Calculated properties

crystal & space group & case & functional & remark & volume [Å³ per atom] & observed \\
\hline
HfPt4Se9Te & P3m1 & - & LDA & doubtful: it relaxed to a cell whose proportions differ from the given one's by over 8% & 20.6 & - \\
RbCdIrBr5Cl & P1 & - & PBEsol & - & 33.1 & - \\
InAlPSb & P2221 & - & r2SCAN & - & 27.3 & - \\
Pt2AgAu & P2/m & - & PET-MAD-S 1.6 (machine-learned potential) & - & 16.2 & - \\
Au2P2Se3S & P1 & - & BEEF-vdW & - & 25.7 & - \\
KPF6 & Fm-3m & - & vdW-DF3-opt1 & - & 18.9 & KPF6 (Pa-3): volume = 14.32 Å³/atom (diffraction) \\
Mg3N2 & P6_3/mmc & - & PET-MAD-S 1.6 (machine-learned potential) & - & 12.4 & - \\
PtRh & R-3m & - & BEEF-vdW & - & 15.1 & - \\
Y2C3N6 & C2/m & (001)-plane biaxial strain: -2.4% & PET-OMat-S (machine-learned potential) & - & 12.5 & - \\
Sc5Pd & C2/m & - & HSE06 & - & 22.8 & - \\
Cs2AlF5 & P4/mmm & - & LDA & - & 18.7 & Cs2AlF5 (Pmn21): volume = 19.29 Å³/atom (295 K, diffraction) \\
Rb2TlTaSe4 & I-42m & - & TM & - & 32.8 & - \\
Hg6S2Te3Se & P1 & - & PET-MAD-S 1.6 (machine-learned potential) & - & 31.2 & - \\
Zr3Ir2NiZnAl2 & Amm2 & - & HSE12s & - & 16.6 & - \\
Ca2FeCo3Si2P2 & C2 & -1.2% biaxial strain in the (001) plane & r2SCAN & - & 14.0 & - \\
ScZn2BiO6 & R3 & - & r2SCAN & - & 11.7 & - \\